CaRh3GaGe (P-6m2) by PET-MAD-S 1.6 (machine-learned potential) -> mean atomic volume 17 Å³ per atom
InGa5P6 (P3m1) by GGA-PBEsol -> bulk elastic modulus 80 GPa
ordered In0.25Ga0.75Sb0.25As0.75 (Amm2), pressurized to 2 GPa by GGA-PBEsol (remark: without LO-TO splitting) -> ω_max(Γ) 259 cm⁻¹
ordered PtCo2Al0.5Ga2.5 (I4/mmm) by r2SCAN+rVV10 -> density of states N(E) averaged over approximately EF ± 0.4 eV 0.343 states/eV per atom
SrGaScS4 (P4/nbm) by r2SCAN0 -> mean atomic volume 25 Å³ per atom
ordered ZnS0.25Se0.25Te0.5 (I-42m) by revPBE0 -> mean atomic volume 26 Å³ per atom
EuAg3Ga (I4mm) by r2SCAN meta-GGA -> calculated band gap 0.0 eV
PtMnTe4 (P2/m) by vdW-DF-cx (remark: not the ground state) -> density of states N(E) averaged over approximately EF ± 0.2 eV 0.438 states/eV per atom, electron spin polarization in an energy window around EF 24.49 %, highest spin moment of any atom 3.588 μ_B
Ca2Pd2Zn (Immm) by PET-OMAD-S (machine-learned potential) (remark: without LO-TO splitting) -> ω_max(Γ) 212 cm⁻¹
zinc blende cadmium selenide by Stillinger-Weber (force field) -> mean atomic volume 28 Å³ per atom [experimental value: CdSe (P63mc): volume 28.05 Å³/atom (diffraction)]
LuYTl2Te3S (Pm), with the lattice vectors of LaYTl2Te3S by GGA-PBEsol (remark: doubtful) -> static εr 23
ordered In0.75Ga0.25P0.75As0.25 (Pm) by HSE06 hybrid DFT -> lowest optical-branch frequency at the BZ center (negative for an imaginary mode) 59.51 cm⁻¹
ScCu2In (Fm-3m), with the lattice vectors of GdCu2In by GGA-PBEsol -> density of states N(E) averaged over approximately EF ± 0.2 eV 0.416 states/eV per atom, average Fermi velocity 5.776 10⁵ m/s
YIn2Al (P4/mmm) by HSE06 hybrid DFT (remark: without LO-TO splitting) -> ω_max(Γ) 229 cm⁻¹
Si3Ge7 (R3m) by PET-OMAD-S (machine-learned potential) -> enthalpy of formation 0.0 eV atom⁻¹
ordered K0.5Rb0.5TlO (Cm), -2.4% (010) biaxial strain, out-of-plane dimension fixed by r2SCAN+D3(BJ) -> ΔE vs. the undeformed cell 5.744 meV/atom, average in-plane stress (σxx + σyy)/2 (tensile > 0) -1.709 GPa
In7N2P4As (R3m), -2.25% strain along the [11-20] axis, no transverse cell relaxation by HSE06 hybrid DFT -> calculated band gap 0.3 eV
NbZnCu4 (F-43m) by HSE06 hybrid DFT -> density of states N(E) averaged over approximately EF ± 0.2 eV 0.600 states/eV per atom, Voigt–Reuss–Hill shear modulus 54.01 GPa, polycrystalline Young's modulus (Hill) 144.0 GPa, elastic constant C11 186.7 GPa, elastic constant C12 121.7 GPa, elastic constant C44 75.95 GPa
ZrZn (Pm-3m) by WC -> density of states N(E) averaged over approximately EF ± 0.2 eV 0.281 states/eV per atom, ρ0λ averaged over transport directions 46.85 10⁻¹⁶ Ω m²
FrYSe2 (R-3m), -0.8% uniaxial strain parallel to [11-20] by GGA-PBEsol -> ΔE vs. the undeformed cell 0.343 meV/atom, longitudinal stress in uniaxial tension (+) or compression (−) -0.437 GPa
TiW2MoS2Se6 (Pmm2) by r2SCAN+D3(BJ) -> density of states N(E) averaged over approximately EF ± 0.4 eV 0.320 states/eV per atom, Γ-point frequency of the computational cell's topmost phonon branch 396.3 cm⁻¹, E_mix (ref. W3MoS2Se6 and Ti3MoS2Se6, both Pmm2) 21.09 meV/atom
MoSi2C3 (P3m1) by GGA-PBEsol -> bulk elastic modulus 225 GPa
Ti2NbSi2 (P4/mbm) by HSE06 hybrid DFT -> bulk elastic modulus 175 GPa
BaSrGa2Si2 (P4mm) by DFT-LDA -> mean atomic volume 25 Å³ per atom